1T-VCl2 by rVV10 (remark: not the ground state) -> volume per atom 21.7 Å³/atom
NbTi5O12 (C2/m) by PBEsol -> a 8.817 Å, length of lattice vector b 6.570 Å, c-axis lattice parameter 7.176 Å, ρ 4.566 g/cc, mean NN distance 1.945 Å, conventional unit-cell parameter β 113.5 degrees
InSb (P63mc), in the GaSb lattice by WC -> lowest ω_opt(Γ) (< 0 if imaginary) -26.40 1/cm
In2S3 (R-3c) by PBEsol -> a 6.566 Å, c-axis lattice parameter 17.58 Å, ρ 4.946 g/cc, mean NN distance 2.555 Å; vs lab value: a = 6.561, c = 17.57 Å (diffraction); In2S3 (β, I41/amd): density 4.63 g/cm³ (300 K)
alpha-cristobalite SiO2 (P41212) by BKS (force field) -> relative total energy (P6322 phase taken as zero) -26.44 meV per atom
Be3ZnSSe3 (R3m) by PBEsol0 -> calculated minimum direct energy gap 4.079 eV
Zr2Nb2Si3Ge (Pm) by PBE -> average distance from the Nb site to its 11 nearest neighbors 2.937 Å
V12AlSn3 (Pmmm), under biaxial strain of +2.25% in the (100) plane, other dimensions fixed by r2SCAN -> strain-induced change in total energy 15.74 meV per atom, avg. in-plane stress (+ = tension) 7.453 GPa
SnGeO4 (Pnc2), (001) plane strained biaxially by -3% by rigid-ion Morse (force field) -> strain-induced change in total energy 28.71 meV per atom, avg. in-plane stress (+ = tension) -14.65 GPa
Pb2SiSe4 (P21/c), (001) plane strained biaxially by +0.75% by PET-OMAD-S (machine-learned potential) -> strain-induced change in total energy 0.268 meV per atom, avg. in-plane stress (+ = tension) 0.213 GPa
Sc5In2N7 (C2/m), (001) plane strained biaxially by -2.25% by PBEsol -> conduction-band effective mass 0.37 mₑ
TiNb2CN2 (P3m1) by AM05 (remark: doubtful: it includes the strain energy of another functional's geometry) -> formation energy per atom -1.26 eV atom⁻¹
rutile-type ZrO2 by GW (G0W0@LDA) -> calculated minimum direct energy gap 5.344 eV; vs lab value: ZrO2 (monoclinic, P21/c): smallest direct gap 5.3 eV (electron energy loss spectroscopy)
Y6ScInN8 (C2/m), [001]–[010] shear strain: +3.6% by PBE -> calculated bandgap energy 0.53 eV
NiRuAl2 (P4/mmm) by PW91 -> volume per atom 13.0 Å³/atom
Hg2SSe (Cm) by PBEsol -> volume per atom 27.2 Å³/atom
YNb3C3 (P-6m2), (0001) plane strained biaxially by -1.5% by PET-OMAD-S (machine-learned potential) (remark: doubtful: it relaxed to a cell whose proportions differ from the given one's by over 8%) -> strain-induced change in total energy 4.638 meV per atom, avg. in-plane stress (+ = tension) -2.239 GPa
TaNbC2 (C2) by PET-OMAD-S (machine-learned potential) -> transverse sound velocity v_t of the polycrystalline aggregate 3.575 km s⁻¹, Debye temperature Θ_D from the average sound velocity 533.9 K
SnSi2O6 (C2), -1.5% uniaxial strain along [100], other dimensions held by rigid-ion Morse (force field) -> strain-induced change in total energy 0.524 meV per atom, tension-positive uniaxial stress -0.719 GPa
MgZnAsCl (P3m1), 1.5 GPa by LDA -> volume per atom 21.7 Å³/atom
GdNi2Ga9 (P6/mmm) by PBE+U -> net magnetic moment μ 0.63 Bohr magnetons per atom
rock-salt ZrN (Fm-3m), (001) plane strained biaxially by +1.2% by PET-MAD-S 1.6 (machine-learned potential) -> volume per atom 12.4 Å³/atom; vs lab value: unstrained ZrN (Fm-3m): volume 11.99 Å³/atom (diffraction)
CoAl3 (Pm-3m), ε = +3% along [111], all other strain components zero by PBEsol -> lowest ω_opt(Γ) (< 0 if imaginary) 100.7 1/cm
MgZn2Te3 (Imm2), (001) plane strained biaxially by +3% by PBE -> conduction-band effective mass 0.11 mₑ